Computed values

[r2SCANh] tetragonal La2MoO6 [No. 121]: calculated band gap Eg = 4.86 eV [experiment: band gap = 3.65 eV (powder, absorption edge from reflection spectrum)]
[r2SCAN meta-GGA] MnOsAl3 [I4mm]: calculated band gap Eg = 0.00 eV
[r2SCAN meta-GGA] TiPdSb [F-43m]: calculated band gap Eg = 0.00 eV
[HSE06 hybrid DFT] orthorhombic F12S2Si [No. 58]: calculated band gap Eg = 7.46 eV
[HSE06 hybrid DFT] orthorhombic barium metaniobate (BaNb2O6) [No. 60]: calculated band gap Eg = 5.10 eV [experiment: BaNb2O6 (C2221): band gap = 3.77 eV (powder, diffuse reflectance)]
[r2SCAN meta-GGA] hexagonal Ge6HoMn6 [No. 191] (remark: 4f levels left out): calculated band gap Eg = 0.00 eV
[r2SCAN meta-GGA] Co2As [Amm2]: calculated band gap Eg = 0.00 eV
[DD-r2SCANH with spin-orbit coupling] orthorhombic AlAsCaO4 [No. 37]: calculated band gap Eg = 6.03 eV
[r2SCAN meta-GGA] CaPd3B [R3m]: calculated band gap Eg = 0.00 eV
[HSE06 hybrid DFT] KNa4Ca4(AsO4)4F [P1]: calculated band gap Eg = 5.71 eV
[r2SCAN+rVV10] RbKPdP2 [Cmcm]: calculated band gap Eg = 1.08 eV
[r2SCAN meta-GGA] monoclinic gold monosulfide (AuS) [No. 12]: calculated band gap Eg = 0.81 eV
[HSE06 hybrid DFT] orthorhombic Au2BaSe4Si [No. 23]: calculated band gap Eg = 1.36 eV
[r2SCAN+rVV10] cubic As3In4Sb [No. 215]: calculated band gap Eg = 0.00 eV
[DD-RSH-CAM with spin-orbit coupling] monoclinic HfN4TiZn2 [No. 7]: calculated band gap Eg = 2.94 eV
[HSE06 hybrid DFT] monoclinic As3GaMgSi [No. 9]: calculated band gap Eg = 1.81 eV
[r2SCANh] tetragonal CdI4Zn [No. 82]: calculated band gap Eg = 3.78 eV
[r2SCAN meta-GGA] Cu2InGaS4 [I-42m]: calculated band gap Eg = 0.59 eV
[HSE06 hybrid DFT] tetragonal Ag4AsClSe4 [No. 82]: calculated band gap Eg = 1.03 eV
[HSE06 hybrid DFT] tetragonal AgKSe2 [No. 127]: calculated band gap Eg = 1.09 eV
[HSE06 hybrid DFT] tetragonal AgAuGa2Te4 [No. 82]: calculated band gap Eg = 0.75 eV
[HSE06 hybrid DFT] CsPbP [P63mc]: calculated band gap Eg = 0.91 eV
[r2SCAN meta-GGA] tetragonal Li3O8Ti4 [No. 115]: calculated band gap Eg = 0.00 eV
[HSE06 hybrid DFT] tetragonal Al2Ca3Ge3O12 [No. 142]: calculated band gap Eg = 5.41 eV [experiment: Al2Ca3Ge3O12 (garnet, Ia-3d): optical gap = 6.0 eV (approximate, absorption edge near 210 nm, diffuse reflectance)]